First-principles data

DFT (PBEsol) run on Ti2NbCN2 (I4mm) finished: electronic density of states near the Fermi level (within about 0.2 eV) = 0.312 states/eV per atom, G_VRH = 199.7 GPa, Young's modulus (Voigt–Reuss–Hill average) = 489.6 GPa, single-crystal elastic constant C11 = 571.5 GPa, single-crystal elastic constant C12 = 228.0 GPa, single-crystal elastic constant C13 = 118.4 GPa
DFT (PBE) run on nickeline (NiAs) finished: electronic density of states near the Fermi level (within about 0.2 eV) = 0.581 states/eV per atom, avg. Fermi velocity v_F = 5.667 10⁵ m/s
DFT (PBE) run on hexagonal WC (P6̄m2) finished: electronic density of states near the Fermi level (within about 0.2 eV) = 0.144 states/eV per atom
DFT (PBEsol) run on YPt5 (P6/mmm) finished: electronic density of states near the Fermi level (within about 0.2 eV) = 0.722 states/eV per atom, Drude ħω_p (rms average over x, y and z) = 5.306 eV, unscreened plasma energy in the basal plane = 4.654 eV, intraband plasma energy for polarisation parallel to the c axis = 6.414 eV, ρ_0λ averaged over transport directions = 9.530 10⁻¹⁶ Ω m², product of resistivity and electron mean free path in the ab plane = 12.33 10⁻¹⁶ Ω m²
DFT (PBE) run on TiAl3-type TaNi₃ finished: electronic density of states near the Fermi level (within about 0.2 eV) = 0.392 states/eV per atom, avg. Fermi velocity v_F = 4.230 10⁵ m/s
AM05 run on B2 ZrOs finished: electronic density of states near the Fermi level (within about 0.2 eV) = 0.237 states/eV per atom, G_VRH = 107.7 GPa, Young's modulus (Voigt–Reuss–Hill average) = 279.1 GPa, single-crystal elastic constant C11 = 392.6 GPa, single-crystal elastic constant C12 = 146.1 GPa, single-crystal elastic constant C44 = 98.35 GPa
DFT-LDA run on α-Al, at 15 GPa finished: electronic density of states near the Fermi level (within about 0.2 eV) = 0.351 states/eV per atom, avg. Fermi velocity v_F = 14.68 10⁵ m/s, Drude ħω_p (rms average over x, y and z) = 12.46 eV, ρ_0λ averaged over transport directions = 5.075 10⁻¹⁶ Ω m²; vs experimental value: Al (Fm-3m) at ambient pressure: plasma energy 14.9 eV, product of resistivity and mean free path 7.6 10⁻¹⁶ Ω m² (single crystal, by Fuchs' model, residual resistivity against thickness)
WC run on rocksalt ScN (Fm3̄m), +2.25% biaxial strain in the (001) plane finished: electronic density of states near the Fermi level (within about 0.2 eV) = 0.026 states/eV per atom, strain energy = 15.93 meV/atom, average in-plane stress (tensile positive) = 9.420 GPa
DFT (PBEsol) run on NbTaRuC (P-6m2) finished: electronic density of states near the Fermi level (within about 0.2 eV) = 0.591 states/eV per atom, G_VRH = 98.59 GPa, Young's modulus (Voigt–Reuss–Hill average) = 263.5 GPa, single-crystal elastic constant C11 = 423.8 GPa, single-crystal elastic constant C12 = 194.2 GPa, single-crystal elastic constant C13 = 172.0 GPa
DFT-LDA run on WC-type TaC (P-6m2) finished: electronic density of states near the Fermi level (within about 0.2 eV) = 0.803 states/eV per atom, avg. Fermi velocity v_F = 3.772 10⁵ m/s
DFT (PBEsol) run on tetragonal SrPd₂P₂ (I4/mmm) finished: electronic density of states near the Fermi level (within about 0.2 eV) = 0.366 states/eV per atom, G_VRH = 56.85 GPa, Young's modulus (Voigt–Reuss–Hill average) = 147.1 GPa, single-crystal elastic constant C11 = 187.8 GPa, single-crystal elastic constant C12 = 66.15 GPa, single-crystal elastic constant C13 = 90.84 GPa
r2SCAN meta-GGA run on B1 LaTe finished: electronic density of states near the Fermi level (within about 0.2 eV) = 0.683 states/eV per atom, avg. Fermi velocity v_F = 6.598 10⁵ m/s
DFT (PBEsol) run on C15 HfW₂ (Fd3̄m), +1% uniaxial strain along [111], other dimensions held finished: electronic density of states near the Fermi level (within about 0.2 eV) = 0.434 states/eV per atom, Drude ħω_p (rms average over x, y and z) = 4.671 eV, unscreened plasma energy in the basal plane = 4.686 eV, intraband plasma energy for polarisation parallel to the c axis = 4.641 eV, ρ_0λ averaged over transport directions = 14.89 10⁻¹⁶ Ω m², product of resistivity and electron mean free path in the ab plane = 14.81 10⁻¹⁶ Ω m²
DFT (PBEsol) run on B2 YAu finished: electronic density of states near the Fermi level (within about 0.2 eV) = 0.603 states/eV per atom, avg. Fermi velocity v_F = 6.094 10⁵ m/s, Drude ħω_p (rms average over x, y and z) = 5.376 eV, ρ_0λ averaged over transport directions = 11.78 10⁻¹⁶ Ω m²
AM05 run on trigonal NbTiCN (P3m1), on the lattice of NbMoCN finished: electronic density of states near the Fermi level (within about 0.2 eV) = 0.605 states/eV per atom, avg. Fermi velocity v_F = 3.145 10⁵ m/s
DFT (PBEsol) run on antiperovskite Ti₃InC finished: electronic density of states near the Fermi level (within about 0.2 eV) = 0.675 states/eV per atom, G_VRH = 99.89 GPa, Young's modulus (Voigt–Reuss–Hill average) = 247.8 GPa, single-crystal elastic constant C11 = 320.1 GPa, single-crystal elastic constant C12 = 78.52 GPa, single-crystal elastic constant C44 = 87.95 GPa
DFT (PBE) run on PtCoO₂ delafossite finished: electronic density of states near the Fermi level (within about 0.2 eV) = 0.152 states/eV per atom, avg. Fermi velocity v_F = 6.753 10⁵ m/s
r2SCAN+rVV10 run on Cu3Au-type PtCu₃ (remark: doubtful) finished: electronic density of states near the Fermi level (within about 0.2 eV) = 0.421 states/eV per atom, avg. Fermi velocity v_F = 5.606 10⁵ m/s
DFT (PBE) run on L12 ScPd₃ finished: electronic density of states near the Fermi level (within about 0.2 eV) = 0.679 states/eV per atom, avg. Fermi velocity v_F = 3.613 10⁵ m/s
MS2 run on tetragonal WP (I4₁md) finished: electronic density of states near the Fermi level (within about 0.2 eV) = 0.518 states/eV per atom, avg. Fermi velocity v_F = 4.897 10⁵ m/s
DFT-LDA run on hexagonal NiS (P6₃/mmc), on the lattice of NiSe finished: electronic density of states near the Fermi level (within about 0.2 eV) = 0.823 states/eV per atom, avg. Fermi velocity v_F = 3.302 10⁵ m/s, maximum site-projected spin moment = 0.000 Bohr magnetons; vs experimental value: unstrained NiS (P63/mmc): ordered moment 1.5 μB (for Ni, just below the first-order magnetic transition)
SCAN run on tetragonal RuCoAl₂ (P4/mmm) finished: electronic density of states near the Fermi level (within about 0.2 eV) = 0.445 states/eV per atom, avg. Fermi velocity v_F = 4.792 10⁵ m/s
r2SCAN meta-GGA run on purple plague (AuAl2) (Fm-3m), at 10 GPa finished: electronic density of states near the Fermi level (within about 0.2 eV) = 0.283 states/eV per atom, avg. Fermi velocity v_F = 11.27 10⁵ m/s, Drude ħω_p (rms average over x, y and z) = 7.862 eV, ρ_0λ averaged over transport directions = 9.824 10⁻¹⁶ Ω m²
WC run on white tin (Sn) finished: electronic density of states near the Fermi level (within about 0.2 eV) = 0.476 states/eV per atom, avg. Fermi velocity v_F = 12.94 10⁵ m/s, Drude ħω_p (rms average over x, y and z) = 9.084 eV, unscreened plasma energy in the basal plane = 9.364 eV, intraband plasma energy for polarisation parallel to the c axis = 8.496 eV, ρ_0λ averaged over transport directions = 8.372 10⁻¹⁶ Ω m²